compound & space group & case & theory & result & lab value \\
\hline
MoVP$_2$Cl$_2$ & P$\bar{6}$m2 & - & LAK & density of states within about 0.2 eV of the Fermi level 0.758 states/eV per atom & - \\
molybdenum cobalt sulfide (Mo$_2$CoS$_4$) & C2/m & - & GFN1-xTB (tight binding) & volume 16.0 Å³/atom & volume 15.82 Å³/atom (diffraction) \\
ordered Ga$_{0.875}$Al$_{0.125}$P$_{0.375}$As$_{0.625}$ & Cm & uniaxial strain ∥ [001]: +1.5% & GFN1-xTB (tight binding) & volume 23.3 Å³/atom & - \\
magnesium zinc oxide (Mg$_5$ZnO$_6$) & P2/m & - & PBE & lowest optical phonon at the zone centre (negative if imaginary) 136.9 cm⁻¹; mean electronic relative permittivity 3.454; long-wavelength refractive index (mean over directions) 1.859 & - \\